Simulation summary

| formula | space group | system | functional | remark | result | lab value |
|---|---|---|---|---|---|---|
| CaNb$_{2}$O$_{6}$ | Pbcn, No. 60 | - | HSE06+D3 | - | computed minimum direct band gap 5.49 eV | - |
| Li1 N1 O3 | R-3c | - | PET-OMATPES (a learned potential that was trained on r2SCAN), at its own relaxed structure and not DFT's | - | formation energy from the elements -0.99 eV/atom | formation enthalpy = -482.3 kJ/mol (trigonal, 298 K) |
| B1 BaO | - | geometry from r2SCAN plus rVV10 nonlocal correlation | DFT (r2SCAN) | - | high-frequency dielectric constant 3.89 | electronic permittivity = 3.83 |
| double perovskite Ba2MgWO6 | Fm-3m | - | r2SCAN+rVV10 | - | cell parameter a 8.082 Å | a = 8.112 Å (single crystal, 300 K, single-crystal X-ray diffraction) |
| BiVO$_{2}$(SeO$_{3}$)$_{2}$ | P2$_{1}$/c, No. 14 | - | DFT (r2SCAN) | - | formation energy from the elements -1.43 eV/atom | - |
| cubic EuF$_{2}$ | - | - | PBEsol+U | on the crystal relaxed again in that | ε(0) 8.3 | static permittivity = 7.7 (298 K, at 1-300 kHz) |
| half-Heusler MnNiSb | F$\bar{4}$3m, No. 216 | - | DFT (r2SCAN) | - | formation energy from the elements -0.38 eV/atom | - |
| NaInTe$_{2}$ | I4/mcm, No. 140 | geometry from r2SCAN plus rVV10 nonlocal correlation | G0W0 from PBE | - | computed minimum direct band gap 1.67 eV | - |
| Zn$_{2}$P$_{2}$S$_{6}$ | C2/m, No. 12 | - | DFT (LDA) | - | computed minimum direct band gap 2.19 eV | - |
| AuIn$_{2}$ | Fm$\bar{3}$m, No. 225 | - | PBE+D3 | - | cell parameter a 6.585 Å | a = 6.52 Å (fluorite, 298 K) |
| gamma-CuI | F-43m | - | vdW-DF3-opt2 | - | TO(Γ) frequency 133 cm-1 | zone-centre TO phonon = 16.6 meV (zincblende, 4 K) |
| KF | Fm-3m | - | optB88-vdW | - | v$_{L}$ 4.84 km s⁻¹; S-wave velocity V$_{S}$ 2.70 km s⁻¹; Θ$_{D}$ 329 K | longitudinal speed of sound = 4.64 km/s (at 298 K), transverse speed of sound = 2.571 km/s (rock salt, 295 K, Hill average of single-crystal constants, ultrasonic pulse), Debye temperature = 333 K (rocksalt, calorimetric, low-temperature limit) |